{"compound": "A-type lanthanum oxide", "system": "+3.6% shear strain between [0001] and [1-100]", "method": "TASK", "remark": "doubtful", "effective mass of electrons [mₑ]": 1.53}
{"compound": "tetragonal strontium titanate", "system": "+0.75% biaxial strain in the (110) plane", "method": "SevenNet-l3i5+D3(BJ) (machine-learned potential)", "mean atomic volume [Å³/atom]": 12.1, "experiment": "unstrained SrTiO3 (I4/mcm): volume 11.84 Å³/atom (diffraction)"}